Calculated properties

Q: What does PBEsol give for yttrium hafnate pyrochlore (under biaxial strain of -2% in the (001) plane)?
A: The theoretical density is 7.876 g/cc, the average nearest-neighbor distance is 2.093 Å, the distance from yttrium to the closest atom in its first coordination shell is 2.229 Å, the distance from Y to its farthest first-shell neighbor is 2.456 Å and the strain component in the direction normal to (001) is 1.379 %.

Task: estimate the LDA result for monoclinic Al$_{8}$RbY (space group C2/m).
Answer: theoretical density 3.124 g/cc, average nearest-neighbor distance 2.713 Å, lattice parameter a 11.98 Å, cell parameter along the b axis 4.350 Å, unit cell dimension c 8.550 Å and β angle of the conventional unit cell 111.3 °

Task: estimate the PBE+D3(BJ) result for hexagonal carborundum (SiC) (space group P-6m2).
Answer: theoretical density 3.757 g/cc, average nearest-neighbor distance 2.074 Å, lattice parameter a 2.829 Å, unit cell dimension c 2.556 Å and smallest separation between any silicon atom and another atom 2.074 Å
In experiments on SiC (phase not stated), the density is 3180 kg/m³.

Task: estimate the r2SCAN result for monoclinic B$_{7}$Ta$_{6}$W (space group C2/m).
Answer: theoretical density 13.41 g/cc, average nearest-neighbor distance 2.270 Å, lattice parameter a 10.20 Å, cell parameter along the b axis 4.569 Å, unit cell dimension c 7.219 Å and β angle of the conventional unit cell 98.11 °

Q: What does PBE give for cubic MgPt (space group P2$_{1}$3) (under biaxial strain of -1% in the (001) plane)?
A: The theoretical density is 11.15 g/cc, the average nearest-neighbor distance is 2.665 Å, the distance from platinum to the closest atom in its first coordination shell is 2.665 Å, the distance from Pt to its farthest first-shell neighbor is 2.783 Å and the strain component in the direction normal to (001) is 1.170 %.

Task: estimate the PBE result for tetragonal Ca$_{3}$O$_{7}$Zr$_{2}$ (space group I4/mmm).
Answer: theoretical density 3.981 g/cc, average nearest-neighbor distance 2.156 Å, lattice parameter a 4.134 Å, unit cell dimension c 20.24 Å and mean distance between the Ca site and its first-shell neighbors 2.810 Å

Task: estimate the PBEsol result for orthorhombic N$_{3}$PSn (space group Amm2).
Answer: theoretical density 4.626 g/cc, average nearest-neighbor distance 1.724 Å, lattice parameter a 3.002 Å, cell parameter along the b axis 5.478 Å, unit cell dimension c 8.369 Å and average distance from the Sn site to its 5 nearest neighbors 2.072 Å

Task: estimate the PBE result for tetragonal Al$_{4}$W (space group I4/m) (under biaxial strain of +2.4% in the (100) plane) (remark: doubtful: the cells may differ in a second way, such as a distortion that only some of them made, so their differences needn't come from the stated change).
Answer: theoretical density 6.209 g/cc, average nearest-neighbor distance 2.690 Å, distance from aluminum to the closest atom in its first coordination shell 2.630 Å, distance from Al to its farthest first-shell neighbor 3.120 Å and strain component in the direction normal to (100) -3.767 %
Measurements on unstrained Al4W (Cm) find a density of 6.04 g/cm³ (X-ray).

Task: estimate the PBE result for trigonal Al$_{5}$BN$_{8}$Sc$_{2}$ (space group P3m1).
Answer: theoretical density 3.265 g/cc, average nearest-neighbor distance 1.866 Å, lattice parameter a 3.168 Å, unit cell dimension c 20.34 Å and average distance from the Sc site to its 4 nearest neighbors 2.047 Å

Task: estimate the PBEsol result for rhombohedral AlBiO$_{6}$Sc$_{2}$ (space group R3).
Answer: theoretical density 5.916 g/cc, average nearest-neighbor distance 2.005 Å, lattice parameter a 5.347 Å, unit cell dimension c 14.35 Å and average distance from the Bi site to its 6 nearest neighbors 2.411 Å

Task: estimate the PBEsol result for Al4As3Sb (space group Cm).
Answer: theoretical density 3.863 g/cc, average nearest-neighbor distance 2.481 Å, lattice parameter a 13.60 Å, cell parameter along the b axis 4.106 Å, unit cell dimension c 7.106 Å and β angle of the conventional unit cell 100.1 °

Q: What does PBE give for FeS (space group P63mc) (remark: doubtful)?
A: The theoretical density is 4.842 g/cc, the average nearest-neighbor distance is 2.131 Å, the lattice parameter a is 3.378 Å, the unit cell dimension c is 6.102 Å and the smallest separation between any iron atom and another atom is 2.131 Å.
Measurements on FeS (α, hexagonal, P-62c) find a density of 4.74 g/cm³ (298 K).

Q: What does PBEsol give for HfNbTi2O8 (space group P2)?
A: The theoretical density is 5.534 g/cc, the average nearest-neighbor distance is 1.964 Å, the lattice parameter a is 5.478 Å, the cell parameter along the b axis is 5.482 Å, the unit cell dimension c is 5.647 Å and the β angle of the conventional unit cell is 118.8 °.

Task: estimate the PBEsol result for cinnabar HgTe (space group P3121).
Answer: theoretical density 9.096 g/cc, average nearest-neighbor distance 2.743 Å, lattice parameter a 4.518 Å and average distance from the Hg site to its 4 nearest neighbors 2.918 Å
In experiments on HgTe (sphalerite, F-43m), the density is 8.0855 g/cm³ (298 K, X-ray density).

Task: estimate the PBEsol result for tetragonal ordered HgS$_{0.8}$Te$_{0.2}$ (space group I-4m2).
Answer: theoretical density 7.684 g/cc, average nearest-neighbor distance 2.585 Å, lattice parameter a 4.268 Å, unit cell dimension c 29.86 Å and average distance from the Hg site to its 4 nearest neighbors 2.607 Å

Task: estimate the PBE result for orthorhombic Co$_{4}$Fe$_{3}$Mn$_{5}$ (space group Pmmm) (remark: doubtful).
Answer: theoretical density 8.621 g/cc, average nearest-neighbor distance 2.478 Å, lattice parameter a 3.525 Å, cell parameter along the b axis 3.526 Å, unit cell dimension c 10.50 Å and average distance from the Mn site to its 12 nearest neighbors 2.488 Å

Q: What does rev-vdW-DF2 give for SnC (space group Fm-3m)?
A: The theoretical density is 7.916 g/cc, the average nearest-neighbor distance is 2.393 Å, the lattice parameter a is 4.787 Å and the smallest separation between any tin atom and another atom is 2.393 Å.

Task: estimate the PBE result for wurtzite indium monoarsenide.
Answer: theoretical density 5.344 g/cc, average nearest-neighbor distance 2.673 Å, lattice parameter a 4.360 Å, unit cell dimension c 7.163 Å and average distance from the As site to its 4 nearest neighbors 2.675 Å
As measured, InAs (P63mc) has a = 4.274 Å (wurtzite). As measured, InAs (F-43m) has a density of 5.66 g/cm³ (300 K).

Task: estimate the PBE result for tetragonal hafnium(IV) silicate (HfSiO$_{4}$) (space group P-4m2).
Answer: theoretical density 7.187 g/cc, average nearest-neighbor distance 1.872 Å, lattice parameter a 3.317 Å, unit cell dimension c 5.681 Å and average distance from the Si site to its 4 nearest neighbors 1.806 Å
Measurements on HfSiO4 (tetragonal, I41/amd) find a density of 7 g/cm³ (298 K).

Q: What does rev-vdW-DF2 give for K2ClI (space group Amm2)?
A: The theoretical density is 2.748 g/cc, the average nearest-neighbor distance is 3.196 Å, the lattice parameter a is 5.070 Å, the cell parameter along the b axis is 4.380 Å, the unit cell dimension c is 13.09 Å and the mean distance between the K site and its first-shell neighbors is 3.583 Å.

Q: What does r2SCAN give for orthorhombic Al$_{6}$TaTi$_{2}$ (space group C222)?
A: The theoretical density is 4.873 g/cc, the average nearest-neighbor distance is 2.707 Å, the lattice parameter a is 5.025 Å, the cell parameter along the b axis is 8.541 Å, the unit cell dimension c is 6.965 Å and the average distance from the Ta site to its 10 nearest neighbors is 2.808 Å.

Q: What does rev-vdW-DF2 give for rhombohedral FGa$_{2}$P (space group R3m)?
A: The theoretical density is 4.287 g/cc, the average nearest-neighbor distance is 2.306 Å, the lattice parameter a is 3.880 Å, the unit cell dimension c is 16.89 Å and the average distance from the F site to its 3 nearest neighbors is 2.240 Å.

Task: estimate the PBEsol result for tetragonal Ba$_{2}$LaNbO$_{6}$ (space group P4/mmm).
Answer: theoretical density 6.106 g/cc, average nearest-neighbor distance 2.262 Å, lattice parameter a 4.341 Å, unit cell dimension c 8.694 Å and average distance from the La site to its 6 nearest neighbors 2.265 Å

Q: What does PBE give for TiO2-II (space group Pbcn)?
A: The theoretical density is 4.208 g/cc, the average nearest-neighbor distance is 1.882 Å, the lattice parameter a is 4.585 Å, the cell parameter along the b axis is 5.574 Å and the unit cell dimension c is 4.933 Å.
In experiments on TiO2 (Pbcn), the density is 4350 kg/m³ (α-PbO2 type, theoretical density from unit cell) and a = 4.531, b = 5.501, c = 4.906 Å (powder, on the paper's own axes).

Task: estimate the PBE result for hexagonal HgLiSi$_{12}$ (space group P6/mmm).
Answer: theoretical density 2.139 g/cc, average nearest-neighbor distance 2.429 Å, lattice parameter a 6.762 Å and average distance from the Si site to its 3 nearest neighbors 2.254 Å

Q: What does r2SCAN give for SrAgMnAs2 (space group I-4m2)?
A: The theoretical density is 5.978 g/cc, the average nearest-neighbor distance is 2.768 Å, the lattice parameter a is 4.202 Å, the unit cell dimension c is 12.59 Å and the average distance from the Ag site to its 4 nearest neighbors is 2.617 Å.

Task: estimate the rev-vdW-DF2 result for hexagonal HfSe$_{2}$Te$_{2}$W (space group P-6m2) (remark: doubtful).
Answer: theoretical density 8.950 g/cc, average nearest-neighbor distance 2.738 Å, lattice parameter a 3.417 Å, unit cell dimension c 14.23 Å and average distance from the Hf site to its 6 nearest neighbors 2.907 Å

Task: estimate the PBE result for cubic barium titanium oxide (space group Pm-3m) (under biaxial strain of +3% in the (001) plane).
Answer: theoretical density 5.731 g/cc, average nearest-neighbor distance 2.188 Å, distance from barium to the closest atom in its first coordination shell 2.858 Å, distance from Ba to its farthest first-shell neighbor 2.928 Å and strain component in the direction normal to (001) -1.986 %
In experiments on unstrained BaTiO3 (cubic perovskite, Pm-3m), the density is 6 g/cm³.

Task: estimate the PBE result for cubic tantalum monoboride (TaB) (space group Fm-3m).
Answer: theoretical density 13.08 g/cc, average nearest-neighbor distance 2.301 Å, lattice parameter a 4.601 Å and average distance from the B site to its 6 nearest neighbors 2.301 Å
In experiments on TaB (CrB type, Cmcm), the density is 14190 kg/m³.

Task: estimate the PBE result for tetragonal CdTe$_{4}$TiTl$_{2}$ (space group I-42m).
Answer: theoretical density 6.674 g/cc, average nearest-neighbor distance 2.883 Å, lattice parameter a 8.791 Å, unit cell dimension c 6.950 Å and average distance from the Ti site to its 4 nearest neighbors 2.645 Å

Q: What does PBEsol give for rock-salt KBr (space group Fm-3m)?
A: The theoretical density is 2.842 g/cc, the average nearest-neighbor distance is 3.264 Å, the lattice parameter a is 6.528 Å and the average distance from the K site to its 6 nearest neighbors is 3.264 Å.
Measurements on KBr (Fm-3m) find a density of 2.75 g/cm³ (rocksalt) and a = 6.6 Å (NaCl type, 298 K).

Q: What does r2SCAN give for cubic AgLaO$_{3}$ (space group Pm-3m)?
A: The theoretical density is 7.313 g/cc, the average nearest-neighbor distance is 2.198 Å, the lattice parameter a is 4.060 Å and the smallest separation between any silver atom and another atom is 2.030 Å.